Simulation summary

SevenNet-0 (machine-learned potential) gives Al2Ge3La2Pb (P3m1) a B0 of 52 GPa. MACE-MPA-0 (machine-learned potential) gives CaSc2Zn9 (C2/m) a B0 of 70 GPa. rev-vdW-DF2 gives cubic germanium(II) telluride (Fm-3m) a B0 of 50 GPa. Experiment gives GeTe (R3m) a bulk modulus of 35 GPa (synchrotron powder XRD in a diamond anvil cell). PBEsol predicts that AuPt2Zn7 (P3m1) has a B0 of 120 GPa. PBEsol gives Au4InSrZn (I-4m2) a B0 of 97 GPa. PET-OMAD-S (machine-learned potential) predicts that BaCa3F8O6W2 (P1) has a B0 of 43 GPa. PET-OMat-S (machine-learned potential) gives La2CoAg (P21/m) (remark: doubtful: it relaxed to a cell whose proportions differ from the given one's by over 8%) a B0 of 46 GPa. MACE-MPA-0 (machine-learned potential) predicts that Ir4LiNa3Sn4Ti4 (P-43m) has a B0 of 133 GPa. PBEsol gives Ag4CuMg5 (P4/mmm) a B0 of 74 GPa. PBEsol gives Nb7Fe6 (R-3m) a B0 of 210 GPa. r2SCAN gives B2Pt3 (R-3c) a B0 of 257 GPa. vdW-DF3-opt1 predicts that WO3 (P4/nmm) has a B0 of 183 GPa. Experimentally, WO3 (P21/c) has a bulk modulus of 27 GPa. PBEsol gives Bi2NaNbO6 (P21/c) a B0 of 84 GPa. PBEsol gives BaGa3Hg2 (P6/mmm) a B0 of 49 GPa. MACE-MPA-0 (machine-learned potential) predicts that AsBaPt3 (Cmcm) has a B0 of 112 GPa. PET-OMat-S (machine-learned potential) predicts that IrCo2Pt (R-3m) has a B0 of 185 GPa. PET-OMat-S (machine-learned potential) gives Co8Ta (I4/mmm) a B0 of 188 GPa. rev-vdW-DF2 gives Sr2SeI2 (C2/m) a B0 of 18 GPa. PBEsol predicts that AsCsKMg2Sb (Imm2) has a B0 of 20 GPa. PET-MAD-S 1.6 (machine-learned potential) predicts that LuPo2Tl (R-3m) has a B0 of 28 GPa. MACE-MPA-0+D3(BJ) (machine-learned potential) gives Ga3InO8Pb2 (R-3m) a B0 of 109 GPa. r2SCAN predicts that Al2Cu2S3Te (C2) has a B0 of 77 GPa. PBEsol gives Co4IrTi (F-43m) a B0 of 245 GPa. HSE06 gives AlGe4Hf2 (P-4m2) a B0 of 109 GPa. LDA predicts that AuBaGeIn2 (I4mm) has a B0 of 65 GPa. PBEsol gives Ni2HfGe2 (I4/mmm) a B0 of 169 GPa. HSE06 gives AlKSTe (I212121) a B0 of 26 GPa. r2SCAN gives LiCd2GaSe4 (I-42m) a B0 of 45 GPa. r2SCAN gives BaO6SrTaZr (F-43m) a B0 of 179 GPa. PET-OMAD-S (machine-learned potential) predicts that Ag3Cu4 (R3) has a B0 of 135 GPa. PET-MAD-S 1.6 (machine-learned potential) gives HfK4S8Ti3 (R-3m) a B0 of 60 GPa. LDA predicts that AlN (aluminium nitride) (F-43m) has a B0 of 203 GPa. In the lab, AlN (wurtzite, P63mc) shows a bulk modulus of 220 GPa.